At the DFT-PBEsol level, a neutral Si vacancy defect (site 3 of 4) in Si4TiZr (Amm2, no. 38) (30-site supercell) shows a density of states within about 0.4 eV of the Fermi level of 0.302 states/eV per atom.
According to DFT-PBE, neutral P on the Ga site (site 5 of 5) in AlGa5P6 (P1, no. 1) (24-site supercell) has a mean outward shift of the defect site's first shell of neighbours of 0.007 Å and a largest shift of a host atom of 0.078 Å.
At the DFT-HSE06 level, the (11-20) facet of AsIn2Sb (P3m1, no. 156) (t_film = 4.4 Å) shows a computed band gap of 2.19 eV. Measurements on InAs0.50Sb0.50 (alloy, zinc blende, F-43m) find a band gap of 0.11 eV (film, 5 K, magneto-infrared transmission).
At the DFT-HSE06 level, Ge3Si (P3m1, no. 156) shows a computed smallest direct gap of 0.697 eV.
At the DFT-PBEsol level, a (110) film of ZnSe (about 8 Å thick) shows a lattice constant a of 3.981 Å, a lattice constant b of 5.630 Å, a mean distance to the nearest neighbour of 2.391 Å and a height between the outermost atoms of 6.360 Å.
At the DFT-PBE level, the (010) facet of O4RuW (Cmmm, no. 65) (t_film = 6.8 Å) (remark: doubtful: it includes the strain energy of another functional's geometry) shows a surface energy of 1.02 J/m².
According to DFT-PBE, the (101) facet of MoSi2-type Al2Fe (I4/mmm, no. 139) (t_film = 14.0 Å) (remark: doubtful) has a work function of 4.13 eV.
According to DFT-PBE, SrCaTiSnO6 (I-4) (remark: doubtful) has a hole mass (harmonic mean over directions) of 2.196 m_e.
According to DFT (LDA), neutral He in an interstitial position in AlCNbTi (P-6m2, no. 187) (32-site supercell) has a density of states within about 0.4 eV of the Fermi level of 0.360 states/eV per atom.
According to DFT-r2SCAN, S substituting for P (9-fold site) in PdCuP (P-62m) (11.1% S) has a lattice constant a of 6.257 Å, a lattice constant c of 3.649 Å, a mean distance from the doped site to its 9 nearest neighbours of 2.606 Å and a change in volume per atom of 1.464 %.
According to DFT-PBE, a neutral N interstitial in InGa3Al2N6 (P3m1) (36-atom cell) has a net spin moment of the cell of 1 μB and a largest spin moment on one atom of 0.409 μB.
At the DFT-PBEsol level, the (010) facet of GeNi2Si (P21/m, no. 11) (t_film = 8.4 Å) shows a density of states within about 0.2 eV of the Fermi level of 0.449 states/eV per atom.
According to DFT-PBEsol, CaMgTe2 (P3m1, no. 156) has a lattice constant a of 4.736 Å, a lattice constant c of 7.834 Å, a density of 3.487 g/cm³, a mean distance to the nearest neighbour of 2.845 Å and a shortest distance between two atoms of 2.775 Å.
According to DFT-r2SCAN, the (010) facet of tantala (Pmmn, no. 59) (t_film = 19.7 Å) has an ionization potential of 5.89 eV.
According to DFT-PBEsol, the (100) surface of anti-Ruddlesden-Popper Sr4Sb2O (I4/mmm) (12.3 Å film) has a mean distance to the nearest neighbour of 2.813 Å, a distance between the film's outermost nuclei of 10.37 Å and a shortest distance between two atoms of 2.408 Å.
At the DFT-PBEsol level, the (010) facet of lead chromate (Cmmm, no. 65) (t_film = 13.4 Å) shows a density of states within about 0.2 eV of the Fermi level of 0.417 states/eV per atom, a spin polarisation near the Fermi level of 88.90 % and a largest spin moment on one atom of 1.992 μB.
According to SevenNet-l3i5 (machine-learned potential), scandium aluminate (C2/m, no. 12) has a volume of 11.6 Å³ per atom. In the lab, ScAlO3 (Pnma) shows a volume of 9.30 Å³/atom (diffraction).
According to DFT-PBEsol, GeNiPdSi (P21/m, no. 11) has a lattice constant a of 5.411 Å, a lattice constant b of 3.428 Å and a lattice constant c of 5.989 Å.
According to DFT-PBEsol, neutral Mg on the Ir site in Ir2MgO4 (Fd-3m, no. 227) (relative to the pure elements, supercell of 28 atoms) has a formation energy of -6.47 eV.
According to DFT-PBEsol, CdClI3Rb2 (Immm, no. 71) has a mean electron effective mass of 0.43 electron masses.
At the DFT-PBE level, the (001) facet of barium monosilicide (Cmcm, no. 63) (t_film = 22.5 Å) shows a computed band gap of 0.00 eV.
According to HSE03, a freestanding sheet of GeS4Sn has an ionization potential of 6.94 eV.
At the DFT (LDA) level, the (11-20) facet of wurtzite cadmium selenide (P63mc, no. 186) (t_film = 8.6 Å) shows an electron affinity of 4.59 eV. Measurements on CdSe (hexagonal, P63mc) find an electron affinity of 4.95 eV.
According to B3LYP, Ag2BrCl (P4/mmm, no. 123) (remark: doubtful: it includes the strain energy of another functional's geometry) has an energy of mixing from AgCl and AgBr in the Fm-3m structure of 4.410 meV/atom.